Simulation summary

K2BiOF5 in I4mm by DFT (LDA) -> V/N 16.8 A^3/atom
Zr4Te4SSe3 in Cm by DFT (LDA) (remark: doubtful: it includes the strain energy of another functional's geometry) -> E_form -1.17 eV/atom
Ba2SrCa7Zn2 in I4mm by DFT (PBEsol) -> calculated VBM–CBM gap 0.00 eV
V6ZnSb in Pm-3 by SOGGA11 -> E_form -0.09 eV/atom
TaWMo2Si8 in Pmmm by DFT (r2SCAN) -> room-temperature resistivity 24.1 μΩ·cm
NaAg3HfS4 in P-43m, strained +3.38% in shear between [001] and [110] by HSE12s -> calculated VBM–CBM gap 2.48 eV
Ba2ZnF6 in P-3m1 by DFT (r2SCAN) (remark: without LO-TO splitting) -> highest phonon wavenumber at q = 0 (without LO–TO splitting) 452 1/cm
YPd2Ge2 in I4/mmm, under uniaxial strain of +1% in the [100] direction by GAM -> lowest zone-center optical phonon frequency (negative if imaginary) 100.3 1/cm
ZrTiW2Si2 in P4mm by hybrid DFT (HSE06) -> V/N 16.3 A^3/atom
AgGaGeS4 in I-4 by DFT (r2SCAN) -> V/N 22.7 A^3/atom
Si in Ia-3, under uniaxial strain of -1.2% in the [111] direction by DFT (LDA) -> calculated VBM–CBM gap 0.00 eV [experiment: unstrained Si (Ia-3): band gap = 0.03 eV (far-infrared transmission)]
Na2AsPS4 in P1, under uniaxial strain of -1% in the [001] direction by DFT (PBEsol) -> V/N 22.5 A^3/atom
Cd3HgTe4 in P-4m2 by DFT (PBEsol) -> C33 52.57 GPa, C44 19.77 GPa, Poisson's ratio ν_H in the Hill approximation 0.348, longitudinal wave velocity of the polycrystalline aggregate 3.090 km/s, aggregate shear-wave velocity V_S 1.490 km/s, θ_D from elastic constants 153.4 K
MgInGaHfO6 in R3 by AK13 -> ⟨ε_∞⟩ 3.761, directionally averaged long-wavelength refractive index 1.939, optical anisotropy Δn (n_e − n_o) -0.044
Ga2Se2Te in Immm, on the lattice of Sc2Se2Te by DFT (LDA) -> calculated VBM–CBM gap 0.00 eV
3R-CuInO2, under uniaxial strain of +1.5% in the [11-20] direction by TPSS -> calculated VBM–CBM gap 0.44 eV